Calculated properties

According to r²SCAN, Ti4Zn2N in #227 has a net magnetization of 0.00 μ_B/atom.

According to GGA-PBEsol, B2 LaMg in #221 has a net magnetization of 0.00 μ_B/atom.

At the r2SCAN+U+rVV10 level, K5MnZrTaO5F6 in #129 shows a net magnetization of 0.00 μ_B/atom.

At the r2SCAN+rVV10 level, GeSi3S8 in #81 shows a net magnetization of 0.00 μ_B/atom.

At the r²SCAN level, CsNdNi4Ge4 in #123 (remark: 4f moments left out) shows a net magnetization of 0.00 μ_B/atom.

At the r2SCAN+rVV10 level, Ir3Ge2Te in #14 shows a net magnetization of 0.00 μ_B/atom.

At the r²SCAN level, CoNi3 in #194 shows a net magnetization of 1.05 μ_B/atom. In experiments on CoNi3 (alloy, Fm-3m), the saturation moment per atom is 0.9625 μB (magnetic induction).

According to r2SCAN+U, RbTl3Cu4O4 in #8 has a net magnetization of 0.00 μ_B/atom.

At the r²SCAN level, monoclinic copper germanium sulfide in #9 shows a net magnetization of 0.00 μ_B/atom.

At the r2SCAN+rVV10 level, OsAsSe in #14 shows a net magnetization of 0.00 μ_B/atom.

According to r²SCAN, La2Pd5GaO2 in I4/mmm has a net magnetization of 0.00 μ_B/atom.

At the r²SCAN level, TaWB2 in #109 shows a net magnetization of 0.00 μ_B/atom.

At the r2SCAN+U level, VWO4 in #113 shows a net magnetization of 0.00 μ_B/atom.

At the r²SCAN level, NaCu2AsSe4 in #121 shows a net magnetization of 0.00 μ_B/atom.

According to r2SCAN+U, NaLiAg6Ni2Pd2O12 in R3 has a net magnetization of 0.00 μ_B/atom.

At the GGA-PBEsol level, TaNbO3F3 in R3m shows a net magnetization of 0.00 μ_B/atom.

According to r²SCAN, rock-salt SrO in Fm-3m has a net magnetization of 0.00 μ_B/atom.

At the r2SCAN+rVV10 level, MgGeSe3 in Pm shows a net magnetization of 0.00 μ_B/atom.

According to r2SCAN+rVV10, HgIn2Se2 in #164 has a net magnetization of 0.00 μ_B/atom.

According to r²SCAN, PaIrSn in F-43m has a net magnetization of 0.00 μ_B/atom.

At the r2SCAN+rVV10 level, nevskite (bismuth monoselenide) in #164 shows a net magnetization of 0.00 μ_B/atom.

According to r²SCAN, Sc6S5 in C2/m has a net magnetization of 0.00 μ_B/atom.

According to r2SCAN+U, cesium tetramolybdate (Cs2Mo4O13) in #173 has a net magnetization of 0.00 μ_B/atom.

At the r²SCAN level, sodium dimolybdate (Na2Mo2O7) in #64 shows a net magnetization of 0.00 μ_B/atom.